MgZnCdO3 (Cm) by DFT-PBEsol (remark: doubtful: it includes the strain energy of another functional's geometry) → formation energy -1.70 eV/atom
SnBeS2 (Cm), atomically thin sheet, layer count 4 by DFT (LDA) (remark: doubtful) → electron affinity χ 5.03 eV
TiCuAl2 (Pmn21), (100) facet, 4.1 Å thick film by DFT (LDA) → calculated bandgap 0.00 eV
Pt4GeSi (C2/m) by DFT-PBE → electronic density of states near the Fermi level (within about 0.4 eV) 0.261 states/eV per atom
Li (Im-3m), zirconium substitutional (Zr(Li)), substituted fraction x = 1/54 by DFT-r2SCAN (remark: doubtful) → unit cell dimension a 3.441 Å
MgPb4SnSe5S (Pm) by PET-OMAD-S (machine-learned potential) → formation energy -0.62 eV/atom
orthorhombic perovskite CaMnO3 by DFT-PBEsol (remark: not the ground state) → formation energy -2.40 eV/atom; vs lab value: formation enthalpy -1238 kJ/mol (powder)
NbSiC2 (P3m1), gallium-for-silicon substitution (Ga(Si)) (site 1 of 3), substituted fraction x = 1/9 by DFT-r2SCAN → electronic density of states near the Fermi level (within about 0.4 eV) 0.324 states/eV per atom
Ag4In7Bi (Amm2), cadmium-for-indium substitution (Cd(In)) (site 2 of 5), doped with 14.3% cadmium by DFT-PBE (remark: doubtful) → electronic density of states near the Fermi level (within about 0.4 eV) 0.373 states/eV per atom
In2CO (R3m) by r2SCAN+D3(BJ)-ATM (remark: doubtful) → average band velocity magnitude at E_F 3.764 10⁵ m/s
TiH (Fm-3m), neutral titanium vacancy defect (v(Ti)), 54-atom host supercell by rSCAN → electronic density of states near the Fermi level (within about 0.4 eV) 0.770 states/eV per atom
Si3As4 (P-43m) by DFT-r2SCAN → aggregate compressional wave velocity V_P 5.514 km/s, v_t (polycrystal) 3.327 km/s, Debye temperature (elastic) 393.2 K
Ni3Sn (Pmmn), (100) surface, 10.5 Å film by DFT-PBE (remark: doubtful) → electronic density of states near the Fermi level (within about 0.2 eV) 0.953 states/eV per atom
fluorite-type AuAl2, (110) facet, 6.4 Å thick film by DFT-PBE → work function 4.51 eV
CdPTe3 (R-3), atomically thin sheet, 1-layer by HSE06@PBE → IP 5.42 eV
MnP, (100) film, about 8 Å thick by LDA (VWN) → electronic density of states near the Fermi level (within about 0.2 eV) 0.872 states/eV per atom, spin polarisation in the vicinity of the Fermi level -10.31 %, maximum local spin moment 2.266 Bohr magnetons
SnGe2SiO8 (Pmmm) by DFT-r2SCAN → incompressibility 262 GPa
zinc-blende GaN (F-43m) by r2SCAN+D4 → arithmetic mean of the Voigt and Reuss shear moduli 111.3 GPa, VRH-averaged elastic modulus E 281.2 GPa, C11 280.5 GPa, C12 157.2 GPa, C44 165.1 GPa, Poisson's ratio (Hill) 0.264; vs lab value: C11 285 GPa (4.7 K, picosecond acoustics); GaN (F-43m): Young's modulus 293 GPa (film, Berkovich nanoindentation), C12 149 GPa (film, 515 nm, 295 K, surface Brillouin scattering), C44 157.7 GPa (film, 515 nm, 295 K, surface Brillouin scattering); GaN (P63mc): Poisson's ratio 0.18 (single crystal, 298 K); GaN (wurtzite, P63mc): shear modulus 121 GPa (single crystal, indentation)
Ti2HfCN2 (Imm2), (010) facet, 6.5 Å thick film by DFT-PBEsol → mean nearest-neighbor separation 2.100 Å, slab thickness d between the centres of the outermost atoms 4.433 Å, smallest interatomic separation 2.033 Å
TiRuAgAl (F-43m) by PET-OMAD-S (machine-learned potential) → formation energy -0.35 eV/atom
AlN (Fm-3m), Ga substituting for Al, 1 in 16 by PET-MAD-S 1.6 (machine-learned potential) → substitutional energy 2.64 eV
CrF3 (R-3c), neutral fluorine vacancy defect (v(F)), 32-atom host supercell by DFT-r2SCAN → calculated maximum gap around the Fermi energy 0.476 eV, calculated E_gap (HOMO-LUMO) 0.266 eV
WMoSe4 (Pmma), sheet, 4 layers by PBE+D3(BJ) → cleavage energy 0.60 J/m2
NiAs-type CrTe by MACE-MPA-0 (machine-learned potential) → atomic volume 23.3 Å^3/atom; vs lab value: volume 21.31 Å³/atom (diffraction)